Simulation summary

Within r2SCAN+rVV10, MgSbO2F (P2_1/m, monoclinic) (-1% uniaxial strain along [001]) is found to have a cell parameter a of 4.705 Å, a cell length b of 3.905 Å, a lattice parameter c of 7.117 Å, a ρ of 5.007 g cm⁻³, a mean NN distance of 1.960 Å and a shortest bond length from Mg to its first coordination sphere of 1.881 Å.
Within GGA-PBEsol, In4GaPAs4 (R3m, rhombohedral) is found to have a cell parameter a of 4.214 Å, a lattice parameter c of 51.70 Å, a ρ of 5.385 g cm⁻³ and a mean NN distance of 2.547 Å.
Within r²SCAN, ZrWN2 (P-6m2, hexagonal) is found to have a cell parameter a of 3.650 Å, a lattice parameter c of 4.424 Å, a ρ of 9.861 g cm⁻³ and a mean NN distance of 2.107 Å.
Within r²SCAN, Hf6PtAl2 (P-62m) (at 8 GPa) is found to have a cell parameter a of 7.782 Å, a lattice parameter c of 3.269 Å, a ρ of 12.79 g cm⁻³, a mean NN distance of 2.784 Å, a shortest bond length from Pt to its first coordination sphere of 2.661 Å and a distance from Pt to its farthest first-shell neighbor of 2.661 Å. Experiment gives Hf6PtAl2 (P-62m) at ambient pressure a = 7.905, c = 3.344 Å (polycrystal, X-ray powder diffraction).
NbPd2Al (P4/mmm, tetragonal) was studied in r²SCAN, where its cell parameter a equals 2.863 Å, its lattice parameter c equals 7.360 Å, its ρ equals 9.159 g cm⁻³ and its mean NN distance equals 2.654 Å.
Pb4Se2STe (Cm, monoclinic) (-1% uniaxial strain along [001]) was studied in HSE, where its cell parameter a equals 14.60 Å, its cell length b equals 4.395 Å, its lattice parameter c equals 7.524 Å, its ρ equals 7.996 g cm⁻³, its mean NN distance equals 3.043 Å and its shortest bond length from S to its first coordination sphere equals 2.965 Å.
Within r²SCAN, ZrNbSb (I4/mmm, tetragonal) is found to have a cell parameter a of 4.119 Å, a lattice parameter c of 15.00 Å, a ρ of 7.986 g cm⁻³, a mean NN distance of 2.924 Å, a shortest bond length from Sb to its first coordination sphere of 2.925 Å and a distance from Sb to its farthest first-shell neighbor of 2.941 Å.
Within r²SCAN, InGa2P3 (I-4m2, tetragonal) (at 4 GPa) is found to have a cell parameter a of 3.891 Å, a lattice parameter c of 16.65 Å, a ρ of 4.574 g cm⁻³, a mean NN distance of 2.365 Å, a shortest bond length from In to its first coordination sphere of 2.487 Å and a distance from In to its farthest first-shell neighbor of 2.487 Å.
Within r²SCAN, FeNi5 (P2/m, monoclinic) is found to have a cell parameter a of 3.501 Å, a cell length b of 3.514 Å, a lattice parameter c of 5.513 Å, a ρ of 9.016 g cm⁻³, a mean NN distance of 2.457 Å and an average distance from Fe to its 12 nearest neighbors of 2.473 Å.
IrSF (P3m1) was studied in r2SCAN+rVV10, where its cell parameter a equals 3.350 Å, its lattice parameter c equals 4.696 Å, its ρ equals 8.849 g cm⁻³ and its mean NN distance equals 2.250 Å.
InAl3P2Sb2 (Cm) was studied in HSE, where its cell parameter a equals 15.34 Å, its cell length b equals 4.193 Å, its lattice parameter c equals 7.220 Å, its ρ equals 4.025 g cm⁻³, its mean NN distance equals 2.477 Å and its lattice parameter β (conventional cell) equals 117.1 degrees.
Ga3Al2N4P (Cm, monoclinic) was studied in r²SCAN, where its cell parameter a equals 10.86 Å, its cell length b equals 3.286 Å, its lattice parameter c equals 8.046 Å, its ρ equals 4.691 g cm⁻³, its mean NN distance equals 1.967 Å and its lattice parameter β (conventional cell) equals 120.3 degrees.
3C-silicon carbide (F-43m, cubic) (+1% biaxial strain in the (111) plane) was studied in r²SCAN, where its cell parameter a equals 4.382 Å, its ρ equals 3.166 g cm⁻³, its mean NN distance equals 1.887 Å, its shortest bond length from Si to its first coordination sphere equals 1.887 Å, its distance from Si to its farthest first-shell neighbor equals 1.901 Å and its strain perpendicular to the (111) plane equals -0.175 %. When unstrained SiC (3C, F-43m) is measured, the density is 3.22 g/cm³ (300 K). When unstrained SiC (β, cubic, F-43m) is measured, a = 4.36 Å (300 K).
GaAlAsSb (P3m1, trigonal) (at 2 GPa) was studied in r²SCAN, where its cell parameter a equals 4.122 Å, its lattice parameter c equals 6.814 Å, its ρ equals 4.859 g cm⁻³, its mean NN distance equals 2.490 Å, its shortest bond length from Al to its first coordination sphere equals 2.489 Å and its distance from Al to its farthest first-shell neighbor equals 2.654 Å.
TaRh2B4 (Immm, orthorhombic) (+0.75% uniaxial strain along [001]) was studied in r²SCAN, where its cell parameter a equals 3.123 Å, its cell length b equals 3.269 Å, its lattice parameter c equals 13.01 Å, its ρ equals 10.75 g cm⁻³, its mean NN distance equals 2.025 Å and its shortest bond length from B to its first coordination sphere equals 1.819 Å.
PbB2GeO6 (R-3) was studied in r²SCAN, where its cell parameter a equals 4.800 Å, its lattice parameter c equals 16.59 Å, its ρ equals 5.981 g cm⁻³ and its mean NN distance equals 1.547 Å.